First-principles data

DFT (PBEsol) run on rutile vanadium(IV) oxide(100), film 9.1 angstroms in thickness finished: density of states within about 0.2 eV of the Fermi level = 0.416 states/eV per atom, spin polarisation near the Fermi level = 87.71 %, largest spin moment on one atom = 0.967 μB
SCAN run on Mo2SbS2 (P21/m) finished: calculated band gap = 0.00 eV
DFT (r2SCAN) run on spinel copper cobalt sulfide, Si_{Co} defect, 25% Si-doped finished: lattice constant a = 9.487 Å, mean distance from the doped site to its 6 nearest neighbours = 2.289 Å, change in volume per atom = 2.006 %
r2SCAN+SOC run on Al₄CuRu(100) (P4/nmm), film 10.3 angstroms in thickness finished: calculated band gap = 0.00 eV
rev-vdW-DF2 run on Nb₂TaN₃(010) (Amm2), film 7.4 angstroms in thickness finished: calculated band gap = 0.00 eV
r2SCAN+D3(BJ) run on ordered Hf₀.₇₅Ti₀.₂₅S₂ (P2/m) finished: volume = 21.4 Å³ per atom
revTPSS run on silicon(IV) oxide (SiO₂) (P2₁), (100) face, film 8.7 angstroms in thickness (remark: doubtful: it includes the strain energy of another functional's geometry) finished: surface energy = 1.10 J/m² [measured: SiO2 (phase not stated): mean surface energy 0.3 J/m²]
PET-MAD-S 1.6 (machine-learned potential) run on tantalum tetratelluride (TaTe₄) (P4/mcc) finished: volume = 30.3 Å³ per atom [measured: TaTe4 (P4cc): volume 28.89 Å³/atom (diffraction)]
MS2 run on Cd3ZnSe4 (P-43m) (remark: doubtful: it includes the strain energy of another functional's geometry) finished: energy of formation = -0.58 eV per atom
r2SCAN+rVV10 run on IrTiSi₂(001) (P2₁/m), film 12.0 angstroms in thickness finished: density of states within about 0.2 eV of the Fermi level = 0.507 states/eV per atom
DFT (LDA) run on ZnSiPAs(112̄0) (R3m), film 5.7 angstroms in thickness finished: work function = 5.47 eV
DFT (PBE) run on niobium hemicarbide (Nb₂C), (101̄0) thin film, about 11 Å thick, with titanium in place of the outermost niobium finished: net moment = 0.14 μB per atom
DFT (r2SCAN) run on ZnPtY₂ (P4/mmm), Ga_{Zn} defect, 25% Ga-doped finished: lattice constant a = 3.544 Å, lattice constant c = 6.956 Å, mean distance from the doped site to its 14 nearest neighbours = 3.272 Å, change in volume per atom = -0.173 %
AM05 run on AgPdMg₂ (Cmmm), Hg_{Ag} defect, +1.2% (110) epitaxial strain, dopant fraction 1/8 finished: density of states within about 0.4 eV of the Fermi level = 0.348 states/eV per atom
DFT (LDA) run on GaAlAsSb (P3m1) finished: lowest optical phonon at the zone centre (negative if imaginary) = 49.29 cm⁻¹
DFT (r2SCAN) run on wurtzite CdS (P63mc), (11-20) surface, 8.3 Å film finished: ionization potential = 6.38 eV [measured: CdS (P63mc): ionisation energy 7.26 eV (photoemission)]